Ta3Nb4VN8 [Cm] by SevenNet-l3i5 (machine-learned potential) -> G_VRH 163.4 GPa, Young's modulus (Voigt–Reuss–Hill average) 415.9 GPa, polycrystalline Poisson's ratio ν (Hill average) 0.273, aggregate compressional wave velocity VP 7.117 km s⁻¹, vt (polycrystal) 3.980 km s⁻¹, Debye temperature (elastic) 596.0 K
MnPd3 [Pm-3m], on the lattice of MnNi3 by SevenNet-0 (machine-learned potential) -> G_VRH 95.41 GPa, Young's modulus (Voigt–Reuss–Hill average) 270.9 GPa, C11 615.1 GPa, C12 537.4 GPa, C44 171.3 GPa
alpha-PbO2-type stannic oxide by PBEsol -> G_VRH 81.57 GPa, Young's modulus (Voigt–Reuss–Hill average) 213.1 GPa, polycrystalline Poisson's ratio ν (Hill average) 0.306, aggregate compressional wave velocity VP 6.461 km s⁻¹, vt (polycrystal) 3.416 km s⁻¹ [experiment: SnO2 (P42/mnm): shear modulus = 101.7 GPa, Young's modulus = 263 GPa (298 K), Poisson's ratio = 0.29 (298 K), longitudinal speed of sound = 7.05 km/s; SnO2 (rutile, P42/mnm): transverse speed of sound = 3.75 km/s (polycrystal)]
auricupride (AuCu3), in the PdCu3 lattice by EAM (force field) -> G_VRH 32.61 GPa, Young's modulus (Voigt–Reuss–Hill average) 88.61 GPa, C11 121.8 GPa, C12 95.53 GPa, C44 58.97 GPa, polycrystalline Poisson's ratio ν (Hill average) 0.358 [experiment: unstrained AuCu3 (L1_2, Pm-3m): C12 = 135 GPa (single crystal, 298 K), C44 = 68 GPa (single crystal, 298 K); unstrained AuCu3 (Pm-3m): C11 = 190.7 GPa (single crystal); unstrained AuCu3 (fcc, Fm-3m): Young's modulus = 114.74 GPa (polycrystal)]
BaCa7Zn4S12 [Pm, monoclinic] by PET-OMat-S (machine-learned potential) -> G_VRH 24.51 GPa, Young's modulus (Voigt–Reuss–Hill average) 62.95 GPa
YScN2 [P4/mmm, tetragonal] by PBEsol -> G_VRH 141.3 GPa, Young's modulus (Voigt–Reuss–Hill average) 338.3 GPa, C11 372.5 GPa, C12 93.77 GPa, C13 90.65 GPa, C33 380.2 GPa
Ge3C [P63mc, hexagonal] by PET-OMat-S (machine-learned potential) -> G_VRH 45.01 GPa, Young's modulus (Voigt–Reuss–Hill average) 114.0 GPa, C11 126.7 GPa, C12 46.54 GPa, C13 53.51 GPa, C33 183.3 GPa
HfNiGe [F-43m], on the lattice of HfNiSn by PET-OMat-S (machine-learned potential) -> G_VRH 61.34 GPa, Young's modulus (Voigt–Reuss–Hill average) 146.5 GPa, C11 155.8 GPa, C12 41.83 GPa, C44 64.45 GPa, polycrystalline Poisson's ratio ν (Hill average) 0.194
PbSrSn2O6 [P4/mmm, tetragonal] by MACE-MPA-0 (machine-learned potential) -> G_VRH 81.79 GPa, Young's modulus (Voigt–Reuss–Hill average) 205.5 GPa, relative energy vs. the I-42m polymorph 35.36 meV per atom
Y3Sc4AlN8 [Pmmm, orthorhombic] by PBEsol -> G_VRH 136.3 GPa, Young's modulus (Voigt–Reuss–Hill average) 330.7 GPa
zinc-blende SiGe by PBEsol -> G_VRH 57.35 GPa, Young's modulus (Voigt–Reuss–Hill average) 139.3 GPa, relative energy vs. the Imm2 polymorph 6.45 meV per atom, polycrystalline Poisson's ratio ν (Hill average) 0.214, Vickers hardness (empirical model) 8.660 GPa
Li2SbOF5 [P31, trigonal] by SevenNet-l3i5+D3(BJ) (machine-learned potential) -> G_VRH 34.23 GPa, Young's modulus (Voigt–Reuss–Hill average) 84.65 GPa, C11 92.11 GPa, C12 28.08 GPa, C13 33.83 GPa, C33 109.1 GPa
Zn6MnO8 [Fm-3m, cubic] by PET-OMat-S (machine-learned potential) -> G_VRH 55.55 GPa, Young's modulus (Voigt–Reuss–Hill average) 147.9 GPa, C11 203.1 GPa, C12 117.9 GPa, C44 66.37 GPa, polycrystalline Poisson's ratio ν (Hill average) 0.332
chalcopyrite lithium gallium ditelluride by PET-OMat-S (machine-learned potential) -> G_VRH 14.34 GPa, Young's modulus (Voigt–Reuss–Hill average) 36.51 GPa, C11 39.93 GPa, C12 18.69 GPa, C13 20.94 GPa, C33 40.12 GPa
Li2Sn2C3 [R3m, rhombohedral] by SevenNet-l3i5 (machine-learned potential) -> G_VRH 34.27 GPa, Young's modulus (Voigt–Reuss–Hill average) 90.33 GPa, C11 135.9 GPa, C12 83.33 GPa, C13 34.13 GPa, C33 168.8 GPa
In2GaP2As [P3m1, trigonal] by MACE-MPA-0 (machine-learned potential) -> G_VRH 27.15 GPa, Young's modulus (Voigt–Reuss–Hill average) 71.21 GPa, C11 103.8 GPa, C12 44.59 GPa, C13 37.82 GPa, C33 118.2 GPa
CuAu-type InGaAs2 by PBE (remark: doubtful) -> G_VRH 28.91 GPa, Young's modulus (Voigt–Reuss–Hill average) 73.53 GPa, polycrystalline Poisson's ratio ν (Hill average) 0.272, Vickers hardness (empirical model) 4.366 GPa, aggregate compressional wave velocity VP 4.205 km s⁻¹, vt (polycrystal) 2.355 km s⁻¹
Mg3Zn4O7 [R3m, rhombohedral] by rigid-ion Morse (force field) -> G_VRH 34.28 GPa, Young's modulus (Voigt–Reuss–Hill average) 94.96 GPa, C11 206.1 GPa, C12 112.0 GPa, C13 94.70 GPa, C33 223.0 GPa
HgZnSSe [R3m] by Stillinger-Weber (force field) -> G_VRH 25.46 GPa, Young's modulus (Voigt–Reuss–Hill average) 67.94 GPa, C11 100.4 GPa, C12 51.11 GPa, C13 49.22 GPa, C33 116.7 GPa
Zn4InAlO7 [P63/mmc, hexagonal] by SevenNet-l3i5 (machine-learned potential) -> G_VRH 49.28 GPa, Young's modulus (Voigt–Reuss–Hill average) 132.9 GPa, C11 210.7 GPa, C12 118.7 GPa, C13 102.0 GPa, C33 249.6 GPa
InAlO3 [R-3c, rhombohedral] by MACE-MPA-0 (machine-learned potential) -> G_VRH 49.84 GPa, Young's modulus (Voigt–Reuss–Hill average) 136.6 GPa, C11 288.2 GPa, C12 233.2 GPa, C13 80.20 GPa, C33 262.4 GPa
RhAuGe2 [Pmn21, orthorhombic] by PET-OMAD-S (machine-learned potential) -> G_VRH 44.67 GPa, Young's modulus (Voigt–Reuss–Hill average) 121.3 GPa
In2GeSiO7 [Cm, monoclinic] by PBEsol -> G_VRH 50.94 GPa, Young's modulus (Voigt–Reuss–Hill average) 135.2 GPa, polycrystalline Poisson's ratio ν (Hill average) 0.327, aggregate compressional wave velocity VP 6.074 km s⁻¹, vt (polycrystal) 3.082 km s⁻¹
ScZnAlO4 [R3m] by MACE-MPA-0 (machine-learned potential) -> G_VRH 22.38 GPa, Young's modulus (Voigt–Reuss–Hill average) 63.94 GPa, C11 196.2 GPa, C12 176.7 GPa, C13 82.14 GPa, C33 264.9 GPa